First-principles data

| Formula | Symmetry | System | Functional | Remark | Result | experimental value |
|---|---|---|---|---|---|---|
| TbLaTe6 | - | free-standing 2D crystal, biaxially strained in plane by -0.8% | DFT (PBEsol) | - | calculated energy band gap 0.00 eV | - |
| oldhamite (CaS) | - | - | B3LYP | - | calculated energy band gap 3.94 eV | band gap 4.4 eV (indirect) |
| CuO | #131 | +1.5% (100) biaxial strain | DFT (PBE) | - | density of states within about 0.2 eV of the Fermi energy 0.547 states/eV per atom; mean carrier speed at the Fermi energy 3.029 10⁵ m/s | - |
| rock-salt LiCl | - | +2% biaxial (110) strain at constant perpendicular cell length | DFT-LDA | without LO-TO splitting | highest Γ-point phonon frequency 210 cm^-1 | LiCl (Fm-3m): highest zone-centre phonon 201 cm⁻¹ (film, far-infrared transmission) |
| CaCl2 | #225 | - | PW91 | - | lowest optical-branch frequency at the BZ center (negative for an imaginary mode) 143.2 cm^-1; average high-frequency dielectric constant 3.093 | - |
| ordered WSe1.5S0.5 | - | free-standing 2D crystal, biaxially strained in plane by +1.2% | DFT (PBE) | doubtful | IP 5.13 eV | - |
| ordered LiInS0.5Se1.5 | #5 | - | DFT-LDA | - | mh* (harmonic average over directions) 0.417 mₑ | - |
| CrGa4 | #229 | - | rVV10 | - | density of states within about 0.4 eV of the Fermi energy 0.148 states/eV per atom | - |
| ordered Si0.5Ge0.5 | #156 | P = 4 GPa | Tersoff (force field) | without LO-TO splitting | highest Γ-point phonon frequency 538 cm^-1 | Si0.5Ge0.5 (diamond-type random alloy, Fd-3m): highest zone-centre phonon 490 cm⁻¹ (film, 300 K, Raman scattering) |
| GaInAsSb | R3m | +3% uniaxial strain along [0001] | DFT-LDA | without LO-TO splitting | highest Γ-point phonon frequency 233 cm^-1 | - |
| CdMnO2 | #12 | - | DFT (PBE) | - | net magnetization 0.00 μB/atom | - |
| KLaNBr | #160 | - | PET-OMat-S+D3(BJ) (machine-learned potential) | - | elastic stiffness coefficient c44 18.39 GPa; VRH Poisson's ratio 0.300; longitudinal wave velocity of the polycrystalline aggregate 4.009 km s⁻¹; aggregate shear-wave velocity VS 2.144 km s⁻¹; elastic-constant Debye temperature TD 244.1 K | - |
| ZrCS | #12 | +2% biaxial (001) strain at constant perpendicular cell length | PET-OMat-S (machine-learned potential) | - | E_strain 10.19 meV atom⁻¹; half-trace of the in-plane stress tensor (compression negative) 5.095 GPa | - |
| Ti3Co3Si2Ge | #174 | -2% (0001) biaxial strain | DFT (PBE) | - | cell length a 5.967 angstrom; length of lattice vector c 3.774 angstrom; theoretical density 6.410 g/cm3; mean NN distance 2.397 angstrom; shortest Ti–X distance (X in the first shell) 2.564 angstrom; longest center-to-vertex distance in the Ti coordination polyhedron 3.107 angstrom | - |
| ordered HgS0.5Se0.5 | #156 | - | DFT (PBEsol) | - | ΔHf -0.22 eV/atom | - |
| NaNiSnO4 | #26 | - | PBE+U | - | cell length a 3.048 angstrom; cell parameter along the b axis 5.726 angstrom; length of lattice vector c 10.34 angstrom | - |
| BaPbZr2O6 | #123 | -0.8% uniaxial strain parallel to [001] | DFT (PBEsol) | doubtful | electron effective mass 0.45 mₑ | - |
| Ba2PbMoO6 | #123 | - | DFT (PBEsol) | - | net magnetization 0.00 μB/atom | - |
| Ga3P2As | #156 | -0.8% (0001) biaxial strain | HSE06@PBE | - | calculated energy band gap 1.97 eV | - |
| B2NP | #156 | +1% uniaxial strain parallel to [1-100] | GFN1-xTB (tight binding) | without LO-TO splitting | highest Γ-point phonon frequency 933 cm^-1 | - |
| TiO2-B | - | under uniaxial strain of +1.5% in the [010] direction, other dimensions fixed | DFT (PBEsol) | - | E_strain 2.422 meV atom⁻¹; uniaxial stress (tension positive) 4.768 GPa | - |
| Ag2ZnSiSe4 | I-4 | +2% uniaxial strain along [100] | DFT (PBE) | - | mh* (harmonic average over directions) 0.283 mₑ; E_strain 1.055 meV atom⁻¹; uniaxial stress (tension positive) 0.701 GPa | - |
| Ga3AlN2As2 | P3m1 | - | DFT (PBEsol) | - | calculated energy band gap 0.00 eV | - |
| Ni2AuBi | #225 | - | PW91 | - | density of states within about 0.2 eV of the Fermi energy 0.532 states/eV per atom; mean carrier speed at the Fermi energy 5.362 10⁵ m/s | - |